## cesium platinum fluoride (CsPtF$_{3}$) (Pm$\bar{3}$m, no. 221)
r2SCAN results
calculated minimum vertical gap between the valence and conduction bands: 1.70 eV

## BH$_{6}$K$_{3}$ (P3m1, no. 156)
PBE results
calculated minimum vertical gap between the valence and conduction bands: 3.69 eV

## NbTe2IBr5 (P-1)
HSE06 results
calculated minimum vertical gap between the valence and conduction bands: 0.58 eV

## As$_{2}$S$_{3}$ (P6$_{3}$cm, no. 185)
HSE06 results
calculated minimum vertical gap between the valence and conduction bands: 2.82 eV
experiment: As2S3 (phase not stated): smallest direct gap 2.9 eV (single crystal, optical absorption and reflectivity)

## AuLaO$_{6}$Se (C2/m, no. 12)
HSE06 results
calculated minimum vertical gap between the valence and conduction bands: 3.58 eV

## magnesium platinum fluoride (MgPtF$_{6}$) (R$\bar{3}$, no. 148)
HSE06 results
calculated minimum vertical gap between the valence and conduction bands: 4.73 eV

## AsAu$_{3}$Cs$_{3}$Sb (P2$_{1}$/m, no. 11)
HSE06 results
calculated minimum vertical gap between the valence and conduction bands: 1.87 eV

## potassium silver niobium sulfide (K$_{2}$AgNbS$_{4}$) (I$\bar{4}$, no. 82)
HSE06 results
calculated minimum vertical gap between the valence and conduction bands: 1.84 eV

## Na2S2O7 (Fmm2)
HSE06 results
calculated minimum vertical gap between the valence and conduction bands: 7.25 eV
density ρ: 2.41 g/cm³
energy relative to competing phases: 53 meV/atom
experiment: Na2S2O7 (P-1): density 2.658 g/cm³

## BiPtBr (F-43m)
r2SCAN+rVV10 results
calculated minimum vertical gap between the valence and conduction bands: 0.97 eV

## silver mercury vanadium oxide (AgHgVO$_{4}$) (Cmcm, no. 63)
r2SCAN results
calculated minimum vertical gap between the valence and conduction bands: 1.65 eV

## C$_{8}$H$_{7}$ONS (Pc, no. 7)
r2SCAN+D4 results
calculated minimum vertical gap between the valence and conduction bands: 2.92 eV

## CoCrH$_{2}$O$_{4}$ (Pmc2$_{1}$, no. 26)
r2SCAN results
calculated minimum vertical gap between the valence and conduction bands: 1.00 eV

## ClFPb (Fddd, no. 70)
HSE06 results
calculated minimum vertical gap between the valence and conduction bands: 4.54 eV
density ρ: 5.74 g/cm³
energy relative to competing phases: 99 meV/atom
experiment: ClFPb (P4/nmm): band gap 5.2 eV (single crystal, reflection spectroscopy); ClFPb (tetragonal, P4/nmm): density 7.05 g/cm³ (298 K)

## IrAsTe (P213)
HSE06 results
calculated minimum vertical gap between the valence and conduction bands: 2.01 eV

## potassium sodium zinc antimonide (KNa$_{2}$Zn$_{3}$Sb$_{3}$) (P$\bar{6}$m2, no. 187)
HSEsol results
calculated minimum vertical gap between the valence and conduction bands: 1.07 eV
density ρ: 4.22 g/cm³
energy relative to competing phases: 46 meV/atom

## CaIn2S4 (R-3m)
HSE06 results
calculated minimum vertical gap between the valence and conduction bands: 1.57 eV
density ρ: 3.51 g/cm³
energy relative to competing phases: 16 meV/atom
experiment: CaIn2S4 (Fd-3m): optical gap 2.03 eV (powder, direct, hydrothermal microspheres, UV-Vis DRS Tauc plot); CaIn2S4 (spinel, Fd-3m): density 4.1 g/cm³

## α-AsGaO$_{4}$
HSE06 results
calculated minimum vertical gap between the valence and conduction bands: 5.49 eV

## As$_{2}$P$_{4}$Sn$_{3}$Zn$_{3}$ (Cm, no. 8)
HSE06 results
calculated minimum vertical gap between the valence and conduction bands: 0.28 eV

## KYPb intermetallic (Pnma, no. 62)
HSE06 results
calculated minimum vertical gap between the valence and conduction bands: 1.20 eV

## Rb$_{2}$SbScSe$_{4}$ (P2/m, no. 10)
HSE06 results
calculated minimum vertical gap between the valence and conduction bands: 1.95 eV

## potassium copper niobium selenide (K$_{2}$CuNbSe$_{4}$) (Fddd, no. 70)
r2SCANh results
calculated minimum vertical gap between the valence and conduction bands: 2.67 eV

## potassium lithium copper oxide (K$_{2}$LiCuO$_{2}$) (Fmmm, no. 69)
HSE06 results
calculated minimum vertical gap between the valence and conduction bands: 3.03 eV

## Ag$_{2}$K$_{2}$SiTe$_{4}$ (P2/c, no. 13)
HSE06 results
calculated minimum vertical gap between the valence and conduction bands: 2.03 eV